tetragonal MoAlSi (space group P4/nmm, tetragonal) by r2SCAN meta-GGA -> calculated density 5.84 g/cc, E_compound − E_competing phases 90 meV/atom, cohesive energy (E_coh) 4.96 eV per atom, total DOS at the Fermi energy 0.66 per eV per atom
Zr4C3Se (space group R-3m) by DFT (PBEsol) -> enthalpy of formation -1.07 eV per atom
monoclinic CsTa3Te3 (space group P21/m, monoclinic) by DFT-LDA -> computed VBM–CBM gap 0.00 eV
monoclinic Y3C4Br2 (space group C2/m, monoclinic) by r²SCAN+rVV10, from the Fermi surface -> mean plasma frequency 3.34 eV
trigonal LiOs2Be7Si2 (space group P3m1, trigonal) by isotropic Eliashberg theory in r²SCAN -> isotropic Eliashberg Tc (r2SCAN) 4.2 K
tetragonal AgInSiTe4 (space group I-4, tetragonal) by a fit to the RPA's screening (on r²SCAN's bands) -> inverse screening radius 1.17 Å⁻¹
rhombohedral BiH3F6 (space group R3, rhombohedral) by HSE06 hybrid DFT -> enthalpy of formation -1.96 eV per atom
SrCaPb2S4 (space group P4/nmm) by r2SCAN meta-GGA -> cell volume per atom 26.1 A^3/atom
half-Heusler MnNiSb by r2SCAN meta-GGA -> cell volume per atom 17.0 A^3/atom; vs experimental value: volume 17.23 Å³/atom (diffraction)
orthorhombic LaGeBi (space group Cmcm, orthorhombic) by DFT (PBE) -> enthalpy of formation -0.72 eV per atom
β-HfNI by a calculation of effective masses (r²SCAN on HSE06+D3's structure, without spin-orbit coupling) -> minimum eigenvalue of the hole effective-mass tensor 0.46 m_0, highest hole effective mass in any crystal direction 2.23 m_0, energy separation between the highest and second-highest valence bands at the VBM k-point 0.00 eV, smallest splitting between the lowest and next conduction bands near the conduction band minimum 1.29 eV, smallest separation ΔE_min to the next band for near-edge hole states 0.00 eV
LiNbO3-type ZnTiO3 by DD-r²SCANH with spin-orbit coupling -> computed VBM–CBM gap 4.96 eV; vs experimental value: ZnTiO3 (R-3): band gap 3.1 eV
zircon-type LuPO4 (space group I41/amd, tetragonal) by r²SCAN+rVV10 -> magnetic moment 0.00 μB per atom
monoclinic Li2CrI6 (space group C2/m, monoclinic) by r²SCAN+rVV10 -> cell volume per atom 31.2 A^3/atom
Ca3Be3W2O12 (space group Ia-3d) by r2SCAN meta-GGA -> static dielectric constant 17.7
monoclinic CsBi5Te8 (space group C2/m, monoclinic) by r²SCAN+rVV10 -> calculated density 6.85 g/cc, E_compound − E_competing phases 19 meV/atom, cohesive energy (E_coh) 2.79 eV per atom